DFT results

Pd3Co (R-3m) by DFT-r2SCAN -> volume 14 Å³/atom
wurtzite-derived orthorhombic SnZnN2 (Pna2_1) by DFT-PBEsol -> calculated smallest direct gap 0.148 eV
K4Au2PBi (Amm2), uniaxial [100] strain of -1% by DD-r2SCANH -> calculated band gap 1.8 eV
Ti2Cu (Fd-3m) by DFT-PBEsol -> density of states within about 0.4 eV of the Fermi level 1.344 states/eV per atom, spin polarisation near the Fermi level 1.94 %, largest spin moment on one atom 0.192 μB
B6P (R-3m) by DFT-PBEsol -> lowest optical phonon at the zone centre (negative if imaginary) 324.2 cm⁻¹, mean electronic relative permittivity 7.626, long-wavelength refractive index (mean over directions) 2.762, birefringence (extraordinary less ordinary index) 0.001 [measured: refractive index 2.8 (at 589 nm, in the basal plane, 300 K)]
C3H6O (P2_1/c), at 6 GPa by DFT (LDA) -> calculated smallest direct gap 3.234 eV
MnZnSi (P4/nmm) by DFT-HSE06 (remark: not the ground state; doubtful: the cell isn't fully relaxed) -> calculated band gap 0.0 eV
NbAlPb2O6 (Fm-3m) by DFT (LDA) -> calculated smallest direct gap 2.570 eV
Au2Ag5 (I4/mmm) by EAM (force field) -> shear modulus (Hill average) 30.30 GPa, Young's modulus (Hill average) 83.33 GPa, elastic constant C11 165.2 GPa, elastic constant C12 71.26 GPa, elastic constant C13 100.1 GPa, elastic constant C33 129.7 GPa
TaPbNO2 (P4/mmm), with the lattice vectors of BaTaNO2 by SCAN -> calculated smallest direct gap 1.119 eV
TaSi3C4 (Amm2) by GFN1-xTB (tight binding) (remark: without LO-TO splitting) -> highest zone-center phonon 753 cm-1
SnPt6Ta (P4/mmm) by optB88-vdW -> volume 17 Å³/atom
Al4VCr3 (P4/mmm) by DFT-PBEsol -> formation energy 0.0 eV/atom
CrBrI2 (Amm2) by rVV10 (remark: not the ground state) -> lowest optical phonon at the zone centre (negative if imaginary) 37.90 cm⁻¹
Sc8Pt4Cu2ZnCd (P2/m), -2.4% biaxial strain in the (001) plane by DFT-r2SCAN -> volume 18 Å³/atom
antiperovskite InTi3N, biaxial ε∥ = +1.2%, (111) plane by mBEEF -> energy relative to the unstrained cell 0.860 meV/atom, mean in-plane stress, positive in tension 0.799 GPa
Co2BeSi (P4/mmm) by PET-OMat-S (machine-learned potential) -> volume 10 Å³/atom
Pd2Se3 (R-3m) by HSEsol -> density of states within about 0.2 eV of the Fermi level 0.435 states/eV per atom
C16H10ZnN4O2 (P-1), at 6 GPa by DFT-r2SCAN -> calculated smallest direct gap 2.405 eV
W3ReS7Te (P3m1) by HSE06+D3(BJ) -> calculated band gap 0.0 eV
C20H16Br2 (P-1), at 1.5 GPa by r2SCAN+D4 -> calculated band gap 3.1 eV
Zn2Hg4MgTe7 (Imm2) by MACE-MPA-0 (machine-learned potential) -> shear modulus (Hill average) 15.09 GPa, Young's modulus (Hill average) 39.83 GPa, Poisson's ratio (Hill average) 0.320, longitudinal speed of sound in a polycrystal 2.997 km/s, transverse speed of sound in a polycrystal 1.541 km/s, elastic Debye temperature 157.8 K
NiCo3 (P-6m2), (0001) biaxial strain, ε∥ = +1%, ε⊥ = 0 by r2SCAN-L -> density of states within about 0.2 eV of the Fermi level 0.906 states/eV per atom, mean Fermi velocity 3.161 10⁵ m/s, spin polarisation near the Fermi level -68.80 %, largest spin moment on one atom 1.739 μB, energy relative to the unstrained cell 2.364 meV/atom, mean in-plane stress, positive in tension 5.099 GPa
Cd6S3SeTe2 (Cm) by Stillinger-Weber (force field) -> lowest optical phonon at the zone centre (negative if imaginary) 59.85 cm⁻¹
PtPd2V3 (P4/mmm) by AM05 -> calculated band gap 0.0 eV
Bi2NiSc (P4/nmm), at 0.5 GPa by DFT-PBEsol -> density of states within about 0.2 eV of the Fermi level 0.630 states/eV per atom
In3VO7 (R3m), -2% biaxial strain in the (0001) plane by DFT-HSE06 -> calculated band gap 4.3 eV
Cu2Pd6B (Fm-3m), biaxial ε∥ = +1%, (001) plane by DFT-r2SCAN -> volume 14 Å³/atom
C4H5N3Se (P-1), at 3 GPa by PET-OMat-S+D3(BJ) (machine-learned potential) (remark: without LO-TO splitting) -> highest zone-center phonon 3166 cm-1
SnCl3F3Si (C2/m) by r2SCAN+D3(BJ) -> mean distance from the Sn site to its 3 nearest neighbours 1.969 Å
Y4Ba3O9 (R3), biaxial ε∥ = -2.4%, (0001) plane by DFT-HSE06 -> calculated smallest direct gap 5.023 eV [measured: unstrained Y4Ba3O9 (R3): band gap 5.59 eV (powder, diffuse reflectance)]
LiBiSi2O6 (R3) by CHGNet 0.3.0 (machine-learned potential) -> lowest optical phonon at the zone centre (negative if imaginary) 116.5 cm⁻¹